Simulation summary

When PtPdNiGa (Pmmm) is calculated with r²SCAN, the lattice parameter a is 3.595 Å, the b lattice parameter is 3.887 Å, the c lattice constant is 3.913 Å, the ρ_calc is 13.06 g/cm^3 and the average nearest-neighbor distance is 2.647 Å.
We ran r²SCAN on ordered YP0.8Sb0.2 (R-3m) (-4.5% biaxial strain in the (10-10) plane) and found that its lattice parameter a is 4.119 Å, its c lattice constant is 48.44 Å, its ρ_calc is 5.039 g/cm^3, its average nearest-neighbor distance is 2.781 Å, its distance from yttrium to the closest atom in its first coordination shell is 2.745 Å and its maximum first-shell Y–neighbour separation r_max is 3.017 Å.
When AlSCl (P21/m) is calculated with r2SCAN+D3(BJ), the lattice parameter a is 5.367 Å, the b lattice parameter is 3.636 Å, the c lattice constant is 7.382 Å, the ρ_calc is 2.179 g/cm^3, the average nearest-neighbor distance is 2.148 Å and the conventional-cell β is 90.52 deg. In the lab, AlSCl (orthorhombic) shows a density of 1.87 g/cm³.
When Ni5PdPtCo (P4/mmm) is calculated with GGA-PBEsol, the lattice parameter a is 3.668 Å, the c lattice constant is 6.907 Å, the ρ_calc is 11.69 g/cm^3, the average nearest-neighbor distance is 2.470 Å, the distance from nickel to the closest atom in its first coordination shell is 2.428 Å and the maximum first-shell Ni–neighbour separation r_max is 2.613 Å.
We ran r²SCAN on Co5Ga4Al (P4/mmm) (+0.75% uniaxial strain along [110]) and found that its lattice parameter a is 2.852 Å, its c lattice constant is 14.13 Å, its ρ_calc is 8.678 g/cm^3, its average nearest-neighbor distance is 2.454 Å, its distance from cobalt to the closest atom in its first coordination shell is 2.450 Å and its maximum first-shell Co–neighbour separation r_max is 2.474 Å.
When Hf2TiPd4P4 (Pm) is calculated with r²SCAN, the lattice parameter a is 6.368 Å, the b lattice parameter is 3.743 Å, the c lattice constant is 7.424 Å, the ρ_calc is 8.958 g/cm^3, the average nearest-neighbor distance is 2.449 Å and the conventional-cell β is 91.12 deg.
We ran GGA-PBEsol on PdNiCo10Mn8 (I4/mmm) and found that its lattice parameter a is 3.952 Å, its c lattice constant is 28.56 Å, its ρ_calc is 8.887 g/cm^3, its average nearest-neighbor distance is 2.415 Å, its distance from nickel to the closest atom in its first coordination shell is 2.539 Å and its maximum first-shell Ni–neighbour separation r_max is 2.902 Å.
We ran GGA-PBEsol on LiO4Cl (P42/nmc) (remark: doubtful) and found that its lattice parameter a is 5.794 Å and its average of the 12 shortest interatomic distances from the Li site is 2.858 Å.
When OsHBr2Cl4 (C2/m) (-1% biaxial strain in the (100) plane) is calculated with HSE06+D3, the lattice parameter a is 6.715 Å, the b lattice parameter is 10.92 Å, the c lattice constant is 6.351 Å, the ρ_calc is 3.837 g/cm^3, the average nearest-neighbor distance is 2.054 Å and the distance from chlorine to the closest atom in its first coordination shell is 2.270 Å.
We ran r²SCAN on BaZn2As2 (P-3m1) (+1% biaxial strain in the (0001) plane) and found that its lattice parameter a is 4.325 Å, its c lattice constant is 7.554 Å, its ρ_calc is 5.671 g/cm^3, its average nearest-neighbor distance is 2.720 Å, its distance from zinc to the closest atom in its first coordination shell is 2.576 Å and its maximum first-shell Zn–neighbour separation r_max is 2.590 Å.
We ran r²SCAN on Ni6Rh3V2Ta (C2/m) and found that its lattice parameter a is 9.040 Å, its b lattice parameter is 5.113 Å, its c lattice constant is 6.321 Å, its ρ_calc is 10.73 g/cm^3, its average nearest-neighbor distance is 2.524 Å and its conventional-cell β is 91.69 deg.
We ran HSE06+D3 on α-elemental nitrogen (Pa-3) (at 2 GPa) (remark: doubtful: the pseudopotential, basis or grid may have caused an error) and found that its lattice parameter a is 5.140 Å, its ρ_calc is 1.371 g/cm^3 and its volume strain ε_V is -20.43 %. As measured, N2 (cubic, molecular centres on fcc lattice, Pa-3) has a = 5.67 Å (20 K). As measured, N2 (solid, Pa-3) at ambient pressure has a density of 1.026 g/cm³ (solid at low temperature).
When C26H12Cl4GaS14 (P21/m) is calculated with r2SCAN+D3(BJ), the lattice parameter a is 6.987 Å, the b lattice parameter is 34.35 Å, the c lattice constant is 7.572 Å, the ρ_calc is 1.877 g/cm^3, the average nearest-neighbor distance is 1.411 Å and the conventional-cell β is 106.5 deg. In experiments on it, a = 7.063, b = 34.578, c = 7.607 Å (single crystal, 296.1 K, single-crystal X-ray diffraction, on the paper's own axes).
When NiSr2TeO6 (I4/m) is calculated with r²SCAN (remark: not the ground state), the lattice parameter a is 5.552 Å, the c lattice constant is 8.027 Å, the ρ_calc is 6.141 g/cm^3 and the average nearest-neighbor distance is 2.071 Å. In the lab, NiSr2TeO6 (monoclinic distorted perovskite, C2/m) shows a density of 6.15 g/cm³ (X-ray density, X-ray diffraction).
We ran r²SCAN on ordered Sn0.4Ge0.6Se (Immm) (-1.5% biaxial strain in the (001) plane) and found that its lattice parameter a is 4.011 Å, its b lattice parameter is 5.710 Å, its c lattice constant is 20.71 Å, its ρ_calc is 5.952 g/cm^3, its average nearest-neighbor distance is 2.822 Å and its distance from germanium to the closest atom in its first coordination shell is 2.804 Å.
When AgPd4Mo (Pmmm) is calculated with r²SCAN, the lattice parameter a is 2.765 Å, the b lattice parameter is 3.998 Å, the c lattice constant is 8.300 Å, the ρ_calc is 11.39 g/cm^3 and the average nearest-neighbor distance is 2.685 Å.
We ran r²SCAN on W2Si3Ge (Amm2) and found that its lattice parameter a is 4.585 Å, its b lattice parameter is 4.585 Å, its c lattice constant is 7.896 Å, its ρ_calc is 10.50 g/cm^3, its average nearest-neighbor distance is 2.604 Å and its distance from germanium to the closest atom in its first coordination shell is 2.615 Å.
When InRhF6 (R-3) is calculated with HSE06, the lattice parameter a is 5.207 Å, the c lattice constant is 14.08 Å, the ρ_calc is 5.000 g/cm^3 and the average nearest-neighbor distance is 1.987 Å.
When Cu3SrBa2As3 (R32) (-0.5% uniaxial strain along [11-20]) is calculated with r²SCAN, the lattice parameter a is 7.410 Å, the c lattice constant is 27.46 Å, the ρ_calc is 5.953 g/cm^3, the average nearest-neighbor distance is 2.741 Å, the distance from arsenic to the closest atom in its first coordination shell is 2.432 Å and the maximum first-shell As–neighbour separation r_max is 2.485 Å.
We ran r²SCAN on Au2CsAs (Cmcm) and found that its lattice parameter a is 4.755 Å, its b lattice parameter is 14.80 Å, its c lattice constant is 7.608 Å, its ρ_calc is 7.465 g/cm^3 and its average nearest-neighbor distance is 2.758 Å.
When Mn2CN2O2 (C2/m) is calculated with rev-vdW-DF2, the lattice parameter a is 5.101 Å, the b lattice parameter is 3.098 Å, the c lattice constant is 9.064 Å, the ρ_calc is 4.217 g/cm^3, the average nearest-neighbor distance is 1.593 Å and the conventional-cell β is 90.63 deg.
We ran r²SCAN on Ga7NP3As3 (R3m) (at 4.5 GPa) and found that its lattice parameter a is 3.779 Å, its c lattice constant is 64.82 Å, its ρ_calc is 5.093 g/cm^3, its average nearest-neighbor distance is 2.266 Å, its distance from phosphorus to the closest atom in its first coordination shell is 2.313 Å and its maximum first-shell P–neighbour separation r_max is 2.321 Å.
When GaYBr6 (Fm-3m) is calculated with r²SCAN, the lattice parameter a is 10.62 Å, the ρ_calc is 3.541 g/cm^3 and the average nearest-neighbor distance is 2.564 Å.
We ran r²SCAN on Ni2Ti2SiGe (P21/m) and found that its lattice parameter a is 6.180 Å, its b lattice parameter is 3.678 Å, its c lattice constant is 7.039 Å, its ρ_calc is 6.515 g/cm^3, its average nearest-neighbor distance is 2.406 Å and its conventional-cell β is 90.52 deg.
We ran r²SCAN on NiGe4 (P3121) and found that its lattice parameter a is 6.099 Å, its c lattice constant is 7.751 Å, its ρ_calc is 6.966 g/cm^3, its average nearest-neighbor distance is 2.474 Å, its distance from germanium to the closest atom in its first coordination shell is 2.449 Å and its maximum first-shell Ge–neighbour separation r_max is 3.028 Å.
We ran HSE06+D3 on krypton (Kr) (Fm-3m) (at 2 GPa) and found that its lattice parameter a is 5.338 Å, its ρ_calc is 3.660 g/cm^3, its average nearest-neighbor distance is 3.774 Å, its distance from krypton to the closest atom in its first coordination shell is 3.774 Å, its maximum first-shell Kr–neighbour separation r_max is 3.774 Å and its volume strain ε_V is -30.29 %. Experimentally, Kr (fcc, Fm-3m) at ambient pressure has a = 5.72 Å (58 K). Experimentally, Kr (solid, Fm-3m) at ambient pressure has a density of 2.801 g/cm³ (solid at the melting point).
When Pd2USi2 (I4/mmm) (+2.4% biaxial strain in the (001) plane) is calculated with GGA-PBEsol, the lattice parameter a is 4.096 Å, the c lattice constant is 9.995 Å, the ρ_calc is 10.04 g/cm^3, the average nearest-neighbor distance is 2.522 Å, the distance from silicon to the closest atom in its first coordination shell is 2.294 Å and the maximum first-shell Si–neighbour separation r_max is 2.454 Å. In experiments on unstrained Pd2USi2 (I4/mmm), a = 4.23, c = 9.873 Å (diffraction).
When Cr3Ti2Hf2N7 (R3m) (at 6 GPa) is calculated with GGA-PBEsol, the lattice parameter a is 3.039 Å, the c lattice constant is 48.92 Å, the ρ_calc is 8.996 g/cm^3, the average nearest-neighbor distance is 2.083 Å, the distance from chromium to the closest atom in its first coordination shell is 2.037 Å and the maximum first-shell Cr–neighbour separation r_max is 2.082 Å.
When VB (I41/amd) (at 10 GPa) is calculated with r²SCAN, the lattice parameter a is 2.958 Å, the c lattice constant is 15.90 Å, the ρ_calc is 5.896 g/cm^3 and the average nearest-neighbor distance is 1.992 Å. As measured, VB (orthorhombic, Cmcm) at ambient pressure has a density of 5.6 g/cm³ (theoretical density).
When MnP-type SnPd (+0.75% uniaxial strain along [100]) is calculated with r²SCAN, the lattice parameter a is 6.196 Å, the b lattice parameter is 3.890 Å, the c lattice constant is 6.485 Å, the ρ_calc is 9.567 g/cm^3, the average nearest-neighbor distance is 2.670 Å and the distance from tin to the closest atom in its first coordination shell is 2.670 Å. In experiments on SnPd (oP8, Pnma), a = 6.13 Å (on the paper's own axes).
When C2H2BClF3N (P-1) (at 1.5 GPa) is calculated with r2SCAN+D3(BJ), the lattice parameter a is 7.198 Å, the b lattice parameter is 7.201 Å, the c lattice constant is 8.889 Å, the ρ_calc is 2.135 g/cm^3, the average nearest-neighbor distance is 1.282 Å and the distance from nitrogen to the closest atom in its first coordination shell is 1.141 Å.
When TaLaN2O (Fmmm) (-3% uniaxial strain along [100]) is calculated with r²SCAN, the lattice parameter a is 7.678 Å, the b lattice parameter is 8.086 Å, the c lattice constant is 8.322 Å, the ρ_calc is 9.356 g/cm^3, the average nearest-neighbor distance is 2.132 Å and the distance from oxygen to the closest atom in its first coordination shell is 1.992 Å.